{"compound": "F3 In1 Sn1", "space_group": "R-3, #148", "method": "optB86b-vdW", "calculated VBM–CBM gap [eV]": 2.7}
{"compound": "ordered BeTe0.75Se0.25", "space_group": "Pmn2_1, #31", "method": "hybrid DFT (HSE06)", "calculated VBM–CBM gap [eV]": 3.1}
{"compound": "Cl4 In1 Tl3", "space_group": "Im-3m, #229", "method": "hybrid DFT (HSE06)", "calculated VBM–CBM gap [eV]": 1.9}
{"compound": "Cl6 Cu1 In1 K2", "space_group": "R3, #146", "method": "rev-vdW-DF2", "calculated VBM–CBM gap [eV]": 1.2}
{"compound": "Li1 Te2 Y1", "space_group": "P-3m1, #164", "method": "r2SCAN+rVV10", "calculated VBM–CBM gap [eV]": 1.2}
{"compound": "TaSbO5", "space_group": "Cc", "method": "hybrid DFT (HSE06)", "calculated VBM–CBM gap [eV]": 4.1}
{"compound": "Ca2 P2 Se6", "space_group": "R-3, #148", "method": "r2SCAN+rVV10", "calculated VBM–CBM gap [eV]": 2.6}
{"compound": "Cd2 I1 K1 O6", "space_group": "R3, #146", "method": "hybrid DFT (HSE06)", "calculated VBM–CBM gap [eV]": 3.0}
{"compound": "H2 Mg7 O8", "space_group": "P-3m1, #164", "method": "evGW0", "calculated VBM–CBM gap [eV]": 8.2}
{"compound": "rhombohedral SbI3", "space_group": "R-3", "method": "r2SCAN+D4", "calculated VBM–CBM gap [eV]": 2.3, "expt.": "band gap 2.1 eV (single crystal, 295 K, optical absorption)"}
{"compound": "F1 N1 Th1", "space_group": "R-3m, #166", "method": "r2SCAN+rVV10", "calculated VBM–CBM gap [eV]": 2.5}
{"compound": "Ba3 O4 Ra1", "space_group": "I-43m, #217", "method": "hybrid DFT (HSE06)", "calculated VBM–CBM gap [eV]": 3.2}